Calculated properties

formula & symmetry & system & method & remark & result & lab value \\
\hline
D019 NbCo3 & - & (0001)-oriented surface, film 8.3 angstroms in thickness & PBE & - & calculated Eg 0.00 eV & - \\
tetragonal NaAlSi & P4/nmm & neutral V_Na, 24-atom supercell, referenced to the pure elements & rSCAN & doubtful: it includes the strain energy of another functional's geometry & formation energy 1.18 eV & - \\
orthorhombic KNaLi2Te2 & Pmma & - & MS2 & doubtful: it includes the strain energy of another functional's geometry & E_form -1.08 eV per atom & - \\
LuAuSn & - & (110) film, about 7 Å thick & r2SCAN & - & vacuum work function 4.31 eV & - \\
α-cristobalite SiO2 & P4_12_12 & (001)-oriented surface, film 7.0 angstroms in thickness & HSE06 & - & E_vac − E_VBM 9.29 eV & SiO2 (amorphous): ionisation energy 9.4 eV \\
FeB-type HfSi & Pnma & (001)-oriented surface, film 10.4 angstroms in thickness & PBEsol & - & mean nearest-neighbor separation 2.548 Å; vertical distance between the film's topmost and bottommost nuclei 9.455 Å; minimum atomic pair distance r_min 2.412 Å & - \\
trigonal SnSi5C6 & P3m1 & neutral Si_Sn, periodic cell with 48 atoms & GFN1-xTB (tight binding) & - & calculated largest Eg near the Fermi energy 1.896 eV; calculated E_LUMO − E_HOMO 1.896 eV & - \\
NbW3S8 & Cm & - & rev-vdW-DF2 & - & E_form -1.03 eV per atom & - \\
hexagonal YGa2 & P6/mmm & (11-20)-oriented surface, film 12.7 angstroms in thickness & PBE & - & surface formation energy 1.21 J/m2 & - \\
Ba2ZrTaO6 & Fm-3m & neutral Ta vacancy, 40-atom cell & AM05 & doubtful & density of states within about 0.4 eV of the Fermi energy 0.112 states/eV per atom & - \\
trigonal Cu2ScGaO4 & P-3m1 & - & B3LYP & - & calculated largest Eg near the Fermi energy 2.791 eV; calculated E_LUMO − E_HOMO 2.791 eV & - \\
tetragonal Sr2ZnN2 & I4/mmm & - & PW91 & - & calculated Eg 0.86 eV & - \\
zinc-blende InSb & F-43m & (110) surface, 6.9 Å film & optB88-vdW & doubtful: it includes the strain energy of another functional's geometry & surface formation energy 0.51 J/m2 & - \\
Pd & Fm-3m & - & LDA & - & volume per atom 14.2 Å3/atom & volume 14.71 Å³/atom (diffraction) \\
monoclinic Li4Cl3Br & C2/m & - & PBE & doubtful & direction-averaged hole mass mh (harmonic mean) 1.043 m_0 & - \\
monoclinic Ge5Si & Cm & neutral Li_i, +1.5% equibiaxial strain in (11-20) ∥ cubic {110}, supercell size: 24 atoms & GFN1-xTB (tight binding) & - & calculated E_LUMO − E_HOMO 0.000 eV & - \\
InS & P63/mmc & - & PBE+D3 & - & calculated minimum direct band gap 0.726 eV & InS (orthorhombic, Pnnm): smallest direct gap 2.58 eV (single crystal, 10 K, optical absorption) \\
tetragonal GeO2 & - & (110)-oriented surface, film 12.5 angstroms in thickness & revPBE+D3(BJ) & doubtful: it includes the strain energy of another functional's geometry & surface formation energy 1.30 J/m2 & - \\
rhombohedral TlSbPBr & R3m & - & LDA & - & density of states within about 0.2 eV of the Fermi energy 0.138 states/eV per atom & - \\
CoIr & C2/m & - & LDA & - & total magnetic moment per atom 0.75 μ_B/atom & - \\
AgAlTe2 & R-3m & neutral Te-on-Ag antisite, 28-atom cell, from the pure elements & PET-OMat-S (machine-learned potential) & - & formation energy 0.73 eV & - \\
rhombohedral In4TeSe2S & R3m & neutral V_S, periodic cell with 32 atoms & PBE+D3 & - & calculated largest Eg near the Fermi energy 0.372 eV; calculated E_LUMO − E_HOMO 0.372 eV & - \\
trigonal AlB2P2Sb & P3m1 & - & SevenNet-0 (machine-learned potential) & - & volume per atom 16.8 Å3/atom & - \\
hexagonal Ni2Al5 & P6_3/mmc & Ag_Ni (9-fold site), 1 in every 8 substituted & r2SCAN & - & density of states within about 0.4 eV of the Fermi energy 0.310 states/eV per atom & - \\
rhombohedral B2CTe & R3m & - & rev-vdW-DF2 & - & density of states within about 0.4 eV of the Fermi energy 0.207 states/eV per atom & - \\
gray As & - & (11-20)-oriented surface, film 17.1 angstroms in thickness & PBE & - & mean nearest-neighbor separation 2.477 Å; vertical distance between the film's topmost and bottommost nuclei 14.97 Å; minimum atomic pair distance r_min 2.405 Å & - \\
Sb4SeTe5 & P2/m & As substituting for Se, 1 in 4 & PBEsol+D3 & doubtful: it includes the strain energy of another functional's geometry & energy of substitution 0.79 eV & - \\
monoclinic Sc2InAl2N5 & C2/m & (100)-oriented surface, film 4.4 angstroms in thickness & PBEsol & - & vacuum work function 3.02 eV & - \\
trigonal In2GaP3 & P3m1 & Si_P (site 5 of 6), 4.17% Si substitution & LAK & doubtful & cell spin magnetic moment 0.333 μB; largest on-site spin moment 0.040 μB & - \\
TiS3 & - & 2D sheet & HSE06 & - & electron affinity 4.68 eV & - \\
monoclinic CoIrNi2Si8 & C2/m & - & PBE & doubtful: it includes the strain energy of another functional's geometry & energy of mixing ΔE_mix (reference states: CoNiSi4 and IrNiSi4, both in space group R-3m) 0.087 meV atom⁻¹ & - \\
ZnSe & - & (110)-oriented surface, film 6.0 angstroms in thickness & LDA & - & electron affinity 4.08 eV & electron affinity 4.12 eV ((110) face, photoemission ionisation energy minus band gap) \\